DFT results

| Formula | Symmetry | Case | expt. | Functional | Remark | Result |
|---|---|---|---|---|---|---|
| B2NAs | R3m, rhombohedral | - | - | SCAN | - | DOS near EF (about ±0.2 eV) 0.024 states/eV per atom |
| TaBaO3 | Pm-3m, cubic | +2% biaxial strain in the (111) plane | - | GGA-PBEsol | - | DOS near EF (about ±0.2 eV) 0.235 states/eV per atom; E_strained − E_unstrained 9.526 meV/atom; average in-plane stress (tensile positive) 5.872 GPa |
| SiGe | P63/mmc, hexagonal | - | - | GGA-PBE | - | DOS near EF (about ±0.2 eV) 0.372 states/eV per atom; total energy with respect to the R-3m structure 322.9 meV/atom |
| MgGe2TiTe5 | P3m1, trigonal | +1.5% shear strain between [1-100] and [0001] | - | LDA | - | DOS near EF (about ±0.2 eV) 0.387 states/eV per atom; largest local magnetic moment (spin contribution) 0.000 μB; E_strained − E_unstrained 0.206 meV/atom; stress in shear 0.154 GPa |
| TaZr5C4 | P3m1, trigonal | at 4.5 GPa | - | r²SCAN | - | DOS near EF (about ±0.2 eV) 0.488 states/eV per atom |
| NbScSe4 | P-6m2, hexagonal | +1.2% biaxial strain in the (0001) plane | - | LDA | - | DOS near EF (about ±0.2 eV) 1.104 states/eV per atom |
| MoTaS2Se2 | - | sheet | - | WC | doubtful | DOS near EF (about ±0.2 eV) 0.433 states/eV per atom |
| delta-WN | - | - | - | PW91 | - | DOS near EF (about ±0.2 eV) 0.521 states/eV per atom; average band velocity magnitude at EF 6.962 10⁵ m/s |
| Cd7Sb | P4/mmm, tetragonal | on the lattice of Cd7Ge | - | GGA-PBE | doubtful | DOS near EF (about ±0.2 eV) 0.416 states/eV per atom |
| Mo2TaSc | P2/m, monoclinic | - | - | GGA-PBEsol | - | DOS near EF (about ±0.2 eV) 0.976 states/eV per atom; average band velocity magnitude at EF 4.092 10⁵ m/s |
| AgMo | R-3m, rhombohedral | - | - | GGA-PBEsol | - | DOS near EF (about ±0.2 eV) 0.776 states/eV per atom |
| PtNi3Cu2Al4 | P3m1 | -0.5% biaxial strain in the (10-10) plane | - | GGA-PBEsol | - | DOS near EF (about ±0.2 eV) 0.509 states/eV per atom; E_strained − E_unstrained 0.539 meV/atom; average in-plane stress (tensile positive) -1.222 GPa |
| gray tin (Sn) | - | -1.6% uniaxial strain along [001] | - | PBE+D3(BJ) | - | DOS near EF (about ±0.2 eV) 0.063 states/eV per atom; E_strained − E_unstrained 1.106 meV/atom; axial stress under uniaxial loading (tensile positive) -0.613 GPa |
| Ti | P6/mmm | +0.8% biaxial strain in the (11-20) plane | - | LDA | - | DOS near EF (about ±0.2 eV) 0.980 states/eV per atom; E_strained − E_unstrained 1.479 meV/atom; average in-plane stress (tensile positive) 1.860 GPa |
| YNbPtZn | Pm | - | - | GGA-PBE | - | DOS near EF (about ±0.2 eV) 0.896 states/eV per atom; average band velocity magnitude at EF 2.486 10⁵ m/s |
| WV | Cmmm, orthorhombic | - | - | PW91 | - | DOS near EF (about ±0.2 eV) 0.905 states/eV per atom; average band velocity magnitude at EF 4.928 10⁵ m/s |
| WTa3 | Cmmm, orthorhombic | - | - | GGA-PBE | - | DOS near EF (about ±0.2 eV) 1.081 states/eV per atom; average band velocity magnitude at EF 4.842 10⁵ m/s |
| CaPd2 | Fd-3m | on the lattice of CaAl2 | - | SCAN | - | DOS near EF (about ±0.2 eV) 0.534 states/eV per atom |
| Al5Ga3Sr2 | P2, monoclinic | - | - | optB88-vdW | - | DOS near EF (about ±0.2 eV) 0.226 states/eV per atom |
| VTiGe2Si2 | C2, monoclinic | on the lattice of TiTaGe2Si2 | - | r²SCAN | - | DOS near EF (about ±0.2 eV) 0.368 states/eV per atom |
| θ-Al2Cu | I4/mcm | - | - | r²SCAN | doubtful: the k-mesh, or the interpolation on it, may be too coarse | DOS near EF (about ±0.2 eV) 0.318 states/eV per atom |
| AuIn3 | Fm-3m, cubic | on the lattice of In3Ga | - | GGA-PBEsol | - | DOS near EF (about ±0.2 eV) 0.415 states/eV per atom |
| Mo2WNb2 | R-3m, rhombohedral | - | - | LAK | - | DOS near EF (about ±0.2 eV) 0.477 states/eV per atom |
| Ni3N | P6322, hexagonal | - | - | GGA-PBE | - | DOS near EF (about ±0.2 eV) 0.598 states/eV per atom |
| AlRe2B2 | Cmmm, orthorhombic | - | - | GGA-PBE | - | DOS near EF (about ±0.2 eV) 0.305 states/eV per atom |
| NbS2 | P-3m1, trigonal | - | - | LDA | - | DOS near EF (about ±0.2 eV) 0.516 states/eV per atom; average band velocity magnitude at EF 5.095 10⁵ m/s |
| SnCuO2 | - | sheet, +1.5% biaxial strain in its plane | - | GGA-PBE | doubtful | DOS near EF (about ±0.2 eV) 0.298 states/eV per atom; mean normal membrane stress (tension positive) 1.411 N/m |
| TiN | - | on the lattice of GaN | unstrained TiN (Fm-3m): shear modulus 210 GPa (polycrystal, 298 K), Young's modulus 350 GPa; unstrained TiN (cubic, Fm-3m): C11 631 GPa, C12 171 GPa | WC | - | DOS near EF (about ±0.2 eV) 0.418 states/eV per atom; average band velocity magnitude at EF 7.099 10⁵ m/s; arithmetic mean of the Voigt and Reuss shear moduli 186.5 GPa; VRH Young's modulus 453.8 GPa; elastic modulus C11 562.9 GPa; elastic modulus C12 119.1 GPa |
| NbCrS2Se2 | P3m1, trigonal | on the lattice of CrVS2Se2 | - | LDA | doubtful | DOS near EF (about ±0.2 eV) 0.535 states/eV per atom |
| PdRuMn6 | P-6m2, hexagonal | +1.5% biaxial strain in the (0001) plane, other dimensions held | - | WC | - | DOS near EF (about ±0.2 eV) 1.112 states/eV per atom |
| NiAs-type MnN | P63/mmc, hexagonal | - | MnN (theta-MnN, tetragonally distorted NaCl type, I4/mmm): ordered moment 3.3 μB (for Mn, 300 K, neutron powder diffraction) | GGA-PBE | not the ground state | DOS near EF (about ±0.2 eV) 0.757 states/eV per atom; average band velocity magnitude at EF 2.409 10⁵ m/s; spin polarization near the Fermi level -16.56 %; largest local magnetic moment (spin contribution) 2.103 μB |
| CuVOTe | P4/nmm | -1% biaxial strain in the (001) plane | - | GGA-PBE | - | DOS near EF (about ±0.2 eV) 0.425 states/eV per atom; spin polarization near the Fermi level 76.03 %; largest local magnetic moment (spin contribution) 1.913 μB |